Calculated properties

| crystal | symmetry | system | functional | mean atomic volume [A^3/atom] | experiment |
|---|---|---|---|---|---|
| Pd2AuCoSn4 | P-3m1 | - | MACE-MPA-0 (machine-learned potential) | 20.4 | - |
| Ga7AlSe5S3 | P3m1 | +0.75% biaxial strain in the (0001) plane | r2SCAN+D3(BJ) | 23.6 | - |
| TiCr2 | Fd-3m | - | r²SCAN | 13.1 | TiCr2 (P63/mmc): volume = 14.05 Å³/atom (diffraction) |
| Mg4Sn3 | Immm | at 1 GPa | PBEsol | 22.6 | - |
| MgBeZn3Se5 | Imm2 | - | PET-MAD-S 1.6 (machine-learned potential) | 22.2 | - |
| Ge3Si3C2 | Pmm2 | uniaxial strain ε = -2.4% along [001] | r²SCAN | 15.7 | - |
| SnGe3Si10 | R3m | - | PET-MAD-S 1.6 (machine-learned potential) | 21.6 | - |
| Mg2Pb2P3As | C2 | - | LDA | 26.5 | - |
| Pt2AuSn4 | R-3m | +3% isotropic strain within the (0001) plane | r²SCAN | 23.0 | - |
| HfZr2Se3Te2S | Cm | - | rev-vdW-DF2 | 26.9 | - |
| Al3P2As | C2/m | C2/m ordering | r²SCAN | 16.7 | - |
| CIF3 | Cmc21 | -1.5% biaxial strain in the (010) plane | rev-vdW-DF2 | 19.9 | - |
| tetragonal BaTiO3 | P4mm | - | r²SCAN | 12.9 | volume = 12.81 Å³/atom (298 K, diffraction) |
| ScHfIn4 | F-43m | - | AM05 | 22.0 | - |
| TaPt4S7Se3 | P3m1 | - | r2SCAN+D3(BJ) | 19.8 | - |
| Ag4Au5Zn | P2/m | - | PET-MAD-S 1.6 (machine-learned potential) | 17.3 | - |